Relaxed structures from a DFT study of vanadium (V, which isn't a vacancy) on B's site in BN (P63/mmc)

They can include metastable forms and reference structures, such as a clean host or a free molecule. Learned potentials proposed many of the starting structures, and made any amorphous part.

A periodic cell (B47N48V, net moment 2 μB), relaxed in HSE06 with forces of up to 0.16 eV/Å left:
96
Lattice="3.7508 -6.4965 6.5286 -7.5016 0 6.5286 -5.001 -8.662 0" pbc="T T T"
N -3.634 -8.006 1.498
B -3.718 -9.406 1.628
B -2.463 -7.233 1.632
N -2.499 -5.772 1.633
N 0 -1.444 1.628
B -1.279 -0.735 1.643
B -1.253 -5.052 1.666
B -3.752 -5.019 1.65
N -1.251 -3.607 1.691
B -2.504 -2.884 1.744
B -0.001 -2.883 1.663
N -3.748 -3.585 1.756
N -2.519 -1.456 1.752
B -3.76 -12.266 4.85
N -2.504 -11.547 4.837
N 1.247 -5.051 4.839
N -5.004 -11.548 4.89
B -7.499 -10.106 4.919
B -5.001 -10.103 4.899
B -2.505 -10.097 4.878
N -8.752 -9.385 4.909
N -6.25 -9.384 4.914
N -3.751 -9.382 4.899
N -1.251 -9.384 4.901
B -8.743 -7.943 4.88
B -6.248 -7.94 4.903
B -3.753 -7.937 4.906
B -1.253 -7.94 4.912
N -7.5 -7.219 4.896
N -5.001 -7.219 4.917
N -2.499 -7.219 4.92
N -0.001 -7.218 4.904
B -7.497 -5.777 4.893
B -5.001 -5.778 4.912
B -2.504 -5.776 4.92
B -0.008 -5.777 4.886
N -6.251 -5.053 4.91
N -3.752 -5.054 4.928
N -1.251 -5.055 4.914
B -6.249 -3.612 4.907
B -3.748 -3.612 4.927
B -1.253 -3.611 4.912
N -4.999 -2.889 4.921
N -2.5 -2.887 4.932
B -4.995 -1.45 4.894
V -1.246 -13.71 7.065
N -2.617 -14.496 8.025
N -1.256 -12.14 8.035
N -3.758 -12.265 8.144
B -3.789 -13.725 8.157
N -6.256 -12.27 8.19
B -7.499 -11.55 8.193
B -5.002 -11.547 8.178
B -2.509 -11.508 8.162
N -9.978 -10.134 8.235
N -7.492 -10.11 8.2
N -5.003 -10.101 8.191
B -8.738 -9.39 8.223
B -6.247 -9.383 8.193
B -3.762 -9.366 8.218
N -8.714 -7.946 8.237
N -6.24 -7.938 8.196
N -3.758 -7.927 8.206
B -7.484 -7.218 8.21
B -5.001 -7.211 8.189
B -2.507 -7.214 8.22
N -7.499 -5.773 8.192
N -5.007 -5.77 8.189
N -2.515 -5.773 8.211
N -0.039 -5.774 8.248
B -3.757 -5.055 8.187
B -1.269 -5.05 8.217
B -6.257 -5.048 8.186
N -6.25 -3.609 8.19
N -3.746 -3.618 8.201
B -4.992 -2.9 8.208
N -2.52 -10.07 8.254
B -1.256 -9.372 8.265
N -1.262 -7.933 8.253
B -0.013 -7.217 8.261
B -8.753 -12.241 11.346
B -5.028 -5.79 11.35
B -7.476 -14.452 11.351
N -8.753 -13.715 11.408
N -6.248 -13.714 11.368
B -6.244 -12.267 11.377
N -7.5 -11.547 11.367
N -4.999 -11.55 11.41
B -7.502 -10.099 11.41
B -5.002 -10.107 11.419
N -6.252 -9.383 11.424
N -3.751 -9.386 11.421
B -6.258 -7.943 11.413
B -3.751 -7.95 11.386
N -5.002 -7.222 11.371
N -2.5 -7.222 11.377

A periodic cell (B47N48V, net moment 2 μB), relaxed in DD-RSH-CAM:
96
Lattice="3.7508 -6.4965 6.5286 -7.5016 0 6.5286 -5.001 -8.662 0" pbc="T T T"
N -3.618 -8.015 1.519
B -3.711 -9.412 1.636
B -2.454 -7.237 1.637
N -2.498 -5.773 1.633
N 0.001 -1.444 1.631
B -1.286 -0.74 1.65
B -1.253 -5.052 1.662
B -3.751 -5.011 1.655
N -3.748 -3.578 1.747
N -1.25 -3.608 1.684
B -2.504 -2.884 1.734
B -0.001 -2.883 1.661
N -2.525 -1.459 1.744
N -2.502 -11.547 4.843
N 1.247 -5.054 4.844
B -3.758 -12.268 4.853
N -5 -11.55 4.887
B -7.498 -10.108 4.91
B -5.002 -10.103 4.895
B -2.504 -10.096 4.875
N -8.75 -9.385 4.9
N -6.25 -9.384 4.908
N -3.752 -9.383 4.895
N -1.251 -9.383 4.892
B -8.741 -7.944 4.877
B -6.247 -7.94 4.899
B -3.754 -7.938 4.902
B -1.255 -7.938 4.902
N -7.5 -7.219 4.893
N -5.001 -7.218 4.916
N -2.502 -7.219 4.913
N -0.001 -7.219 4.895
B -7.499 -5.775 4.891
B -5 -5.777 4.907
B -2.503 -5.776 4.912
B -0.01 -5.777 4.881
N -6.251 -5.054 4.905
N -3.751 -5.054 4.92
N -1.252 -5.053 4.905
B -6.25 -3.612 4.901
B -3.75 -3.612 4.917
B -1.252 -3.609 4.904
N -5.001 -2.889 4.911
N -2.5 -2.889 4.921
B -4.992 -1.45 4.888
V -1.248 -13.712 7.11
N -2.631 -14.503 8.049
N -1.256 -12.124 8.057
B -3.797 -13.728 8.167
N -6.255 -12.27 8.193
N -3.759 -12.265 8.15
B -7.497 -11.552 8.195
B -5.001 -11.547 8.179
B -2.511 -11.501 8.171
N -9.971 -10.139 8.232
N -7.489 -10.112 8.199
N -5.003 -10.101 8.191
N -2.522 -10.064 8.249
B -8.733 -9.393 8.22
B -6.245 -9.384 8.192
B -3.763 -9.363 8.217
N -8.706 -7.948 8.233
N -6.239 -7.939 8.195
N -3.76 -7.925 8.207
N -1.266 -7.929 8.248
B -7.481 -7.218 8.207
B -5.003 -7.211 8.191
B -2.511 -7.212 8.22
N -7.498 -5.772 8.189
N -5.007 -5.769 8.194
N -2.518 -5.772 8.216
N -0.046 -5.774 8.248
B -3.758 -5.054 8.192
B -1.273 -5.05 8.219
B -6.257 -5.049 8.187
N -6.25 -3.61 8.191
N -3.745 -3.618 8.205
B -4.991 -2.903 8.209
B -1.258 -9.368 8.259
B -0.017 -7.218 8.257
B -7.474 -14.453 11.358
N -6.248 -13.716 11.373
B -6.245 -12.268 11.38
B -8.753 -12.24 11.355
N -7.501 -11.547 11.371
N -5.002 -11.549 11.409
B -7.503 -10.097 11.404
B -5.001 -10.106 11.415
N -6.252 -9.384 11.415
N -3.751 -9.384 11.416
B -6.259 -7.944 11.406
B -3.751 -7.947 11.387
N -5.003 -7.221 11.375
N -2.499 -7.222 11.379
B -5.029 -5.79 11.357
N -8.752 -13.715 11.45
